* ScPd5Sb (space group P4/mmm): hybrid DFT (HSE06) density of states within about 0.2 eV of the Fermi level 0.169 states/eV per atom
* PtSnMoS6 (space group P3m1, No. 156): DFT (r2SCAN) density of states within about 0.2 eV of the Fermi level 0.172 states/eV per atom
* B19 TiPd, -1% uniaxial strain parallel to [001]: DFT (PBEsol) density of states within about 0.2 eV of the Fermi level 1.206 states/eV per atom, mean Fermi velocity 2.952 10⁵ m/s, energy relative to the unstrained cell 0.988 meV/atom, uniaxial stress, positive in tension -1.842 GPa
* La2Pd4Al3Si (space group P-4m2, No. 115), +1.6% biaxial strain parallel to (100): optB88-vdW (remark: doubtful) density of states within about 0.2 eV of the Fermi level 0.635 states/eV per atom
* Ca2LaPt2PdGa3 (space group Amm2), at 9 GPa: SG4 density of states within about 0.2 eV of the Fermi level 0.539 states/eV per atom
* Sn4GeSiC2 (space group Pm, No. 6), under 8 GPa pressure: vdW-DF2 density of states within about 0.2 eV of the Fermi level 0.207 states/eV per atom
* SrCd2InGe (space group I4mm, No. 107): WC density of states within about 0.2 eV of the Fermi level 0.227 states/eV per atom
* NaCl-type NpS: PBEsol+SOC density of states within about 0.2 eV of the Fermi level 2.650 states/eV per atom, largest spin moment on one atom 2.877 μB, largest orbital moment on one atom, in size 2.792 μB [lab value: ordered moment = 0.9 μB (for Np)]
* Y2AuCu (space group Pmc21, No. 26), in the unit cell of La2AuCu: hybrid DFT (HSE06) density of states within about 0.2 eV of the Fermi level 0.672 states/eV per atom
* Hf2CSe (space group P63/mmc): DFT (PBEsol) density of states within about 0.2 eV of the Fermi level 0.166 states/eV per atom
* HfMnGaC (space group P-6m2, No. 187): TM density of states within about 0.2 eV of the Fermi level 0.468 states/eV per atom, spin polarisation near the Fermi level -25.03 %, largest spin moment on one atom 1.541 μB
* W2Ru3IrCo2 (space group Pmm2, No. 25): OFR2 density of states within about 0.2 eV of the Fermi level 0.714 states/eV per atom